Computed values

face-centered cubic Pb
functional: DFT (r2SCAN)
cohesion energy: 2.82 eV atom⁻¹
experiment: cohesive energy = 195.2 kJ/mol (enthalpy of sublimation)

orpiment (As2S3) (P21/c)
functional: r2SCAN0
calculated band gap Eg: 3.97 eV
experiment: band gap = 2.5 eV (monoclinic)

Cs2Ba3(P2O7)2 (P212121)
functional: vdW-DF2
a-axis lattice constant: 9.187 angstrom
cell parameter along the b axis: 9.817 angstrom
unit-cell edge length c: 19.115 angstrom
experiment: a = 9.017, b = 9.606, c = 18.689 Å (296 K, diffraction, on the paper's own axes)

LiBa4Ga5Se12 (P-421c), geometry: r2SCAN-rVV10
functional: HLE17
calculated band gap Eg: 2.35 eV

Ti2GeC MAX phase
functional: DFT-PBE
effective isotropic shear modulus μ: 107 GPa
tensile modulus (isotropic): 260 GPa
ν_iso: 0.220
elastic stiffness constant C11: 286 GPa
elastic stiffness constant C12: 76.4 GPa
elastic stiffness constant C13: 95.4 GPa

Li2MoO3(TeO3) (P21/c)
functional: DFT (r2SCAN)
cohesion energy: 4.73 eV atom⁻¹

CdP4 (P21/c)
functional: MS2
volume: 20.4 Å^3/atom
experiment: volume = 20.67 Å³/atom (diffraction)

chalcopyrite AgAlS2 (I-42d)
functional: BEEF-vdW
E_form: -0.80 eV atom⁻¹

NaBO2 (R-3c)
functional: MS2
E_form: -2.30 eV atom⁻¹
experiment: formation enthalpy = -977 kJ/mol (298 K)

monoclinic W18O49
functional: r2SCANh
E_form: -2.25 eV atom⁻¹
experiment: formation enthalpy = -13800 kJ/mol (monoclinic)

h-YMnO3 (P63cm)
functional: DFT (r2SCAN)
a-axis lattice constant: 6.119 angstrom
unit-cell edge length c: 11.444 angstrom
experiment: a = 6.146, c = 11.401 Å (polycrystal, X-ray diffraction)

α-P4S3 (Pnma)
functional: PET-OMat (a learned potential that was trained on PBE), at its own relaxed structure and not DFT's
E_form: -0.14 eV atom⁻¹
experiment: formation enthalpy = -53.5 kcal/mol (298 K)

cotunnite-type PbBr2
functional: HSE06, corrected for spin-orbit coupling
E_form: -0.90 eV atom⁻¹
experiment: formation enthalpy = -279 kJ/mol (PbCl2 type)

hexagonal perovskite Ba5Ta4O15
functional: BLYP
E_form: -3.15 eV atom⁻¹

galenobismutite (PbBi2S4)
functional: vdW-DF-cx
volume: 24.5 Å^3/atom
experiment: volume = 25.03 Å³/atom (diffraction)

Li2CdGeS4 (Pmn21)
functional: r2SCAN0
calculated band gap Eg: 4.49 eV
experiment: band gap = 3.15 eV